Ba2SrS3 in No. 71 by DD-r2SCANH => computed smallest direct gap 3.919 eV
TlCu3O2 in No. 3 by GGA-PBEsol (remark: without LO-TO splitting) => ω_max(Γ) 719 1/cm
Cd2YBiO6 in No. 146 by HSE => computed band gap 2.57 eV
Sr2YAgTe4 in No. 10 by r2SCAN+SOC => E_form -1.49 eV per atom
AgCu2SbTe4 in No. 121 by r²SCAN => volume 29.5 Å³ per atom
Cs2HgSiSe4 in No. 82, cell parameters taken from Cs2HgGeSe4 by GGA-PBEsol => lowest zone-center optical phonon frequency (negative if imaginary) 22.19 1/cm
BiNbO4 in Cmc21, -1% biaxial strain in the (001) plane by r²SCAN => computed smallest direct gap 3.169 eV [experiment: BiNbO4 (P-1): optical gap 3.36 eV (at an unstated temperature, by diffuse reflectance, on a polycrystal)]
ordered PbS0.25Se0.25Te0.5 in No. 156 by r2SCAN+SOC => hole effective mass (harmonic mean over directions) 0.305 m_0